{"compound": "Ti2SiGe(010) slab", "space_group": "#187", "system": "thickness t = 3.5 Å", "method": "PBEsol", "work function [eV]": 4.48}
{"compound": "AgCuAl(100) slab", "space_group": "#44", "system": "thickness t = 9.1 Å", "method": "r2SCAN+rVV10", "work function [eV]": 4.34}
{"compound": "MnP-type PdSi(001) slab", "system": "thickness t = 9.1 Å", "method": "r2SCAN+rVV10+SOC", "work function [eV]": 4.83}
{"compound": "orthorhombic CuSe2(100) slab", "system": "thickness t = 7.4 Å", "method": "PBEsol", "work function [eV]": 5.00}
{"compound": "Al2SeS", "system": "substitutional antimony on the selenium site (SbSe) in a sheet, 1 of 9 replaced", "method": "r2SCAN", "work function [eV]": 5.49}
{"compound": "fcc Ru(111) slab", "system": "thickness t = 8.7 Å", "method": "PBE", "work function [eV]": 4.93, "experiment": "Ru (hexagonal close packed, P63/mmc): work function 4.71 eV"}
{"compound": "2H-TaS2", "system": "two-dimensional crystal, 2-layer", "method": "PBE+D3(BJ)", "work function [eV]": 5.92, "experiment": "TaS2 (P63/mmc): work function 5.6 eV"}
{"compound": "Hf2TiCN2(11-20) slab", "space_group": "#156", "system": "thickness t = 9.5 Å", "method": "PBEsol", "work function [eV]": 3.31}
{"compound": "hexagonal close-packed Al(0001) slab", "system": "thickness t = 7.0 Å", "method": "WC", "work function [eV]": 3.94, "experiment": "Al (Fm-3m): work function 4.28 eV (clean metal electrode)"}
{"compound": "ZrTiSi2(010) slab", "space_group": "#31", "system": "thickness t = 20.1 Å", "method": "PBE+rVV10L", "work function [eV]": 2.75}
{"compound": "Ru3NiPt2Al6(010) slab", "space_group": "#65", "system": "thickness t = 6.4 Å", "method": "PBEsol", "work function [eV]": 4.88}
{"compound": "NaHg2", "space_group": "P6/mmm", "system": "(10-10) surface, 13.5 Å film", "method": "r2SCAN", "work function [eV]": 3.79}
{"compound": "Bi2Te3-type In2Te3", "space_group": "R-3m", "system": "sheet, 2 layers", "method": "PBE+D3(BJ)", "work function [eV]": 5.19}
{"compound": "GdZnSi(11-20) slab", "space_group": "#187", "system": "thickness t = 8.2 Å", "method": "PBEsol", "work function [eV]": 4.01}
{"compound": "Au", "system": "(111) film, about 12 Å thick, with Pt for the outermost Au", "method": "r2SCAN", "work function [eV]": 5.84}
{"compound": "IrCoSi2", "space_group": "P21", "system": "(001) surface, 4.6 Å film", "method": "PBE", "remark": "doubtful: the k-mesh, or the interpolation on it, may be too coarse", "work function [eV]": 4.75}
{"compound": "FeRu3", "system": "(0001) thin film, about 8 Å thick, with rhodium in place of the outermost iron", "method": "PBEsol", "remark": "doubtful", "work function [eV]": 5.24}
{"compound": "B11 TiAg(100) slab", "system": "thickness t = 7.2 Å", "method": "RPBE", "work function [eV]": 3.10}
{"compound": "Fe3Co(010) slab", "space_group": "#65", "system": "thickness t = 5.9 Å", "method": "PBEsol", "work function [eV]": 5.00}
{"compound": "AuCu4Al5(010) slab", "space_group": "#8", "system": "thickness t = 4.1 Å", "method": "r2SCAN", "work function [eV]": 4.70}
{"compound": "MoSiC2(11-20) slab", "space_group": "#156", "system": "thickness t = 9.3 Å", "method": "LDA", "work function [eV]": 4.83}
{"compound": "Pd6Ge2Si(10-10) slab", "space_group": "#189", "system": "thickness t = 11.6 Å", "method": "LDA", "work function [eV]": 4.98}
{"compound": "NbMoPd2Si2", "space_group": "Pmn21", "system": "(100) surface, 7.4 Å film", "method": "PBE", "work function [eV]": 4.45}
{"compound": "face-centered cubic Ir(001) slab", "system": "thickness t = 7.7 Å", "method": "AM05", "work function [eV]": 5.57, "experiment": "work function 5.67 eV (fcc, single crystal, (001) face)"}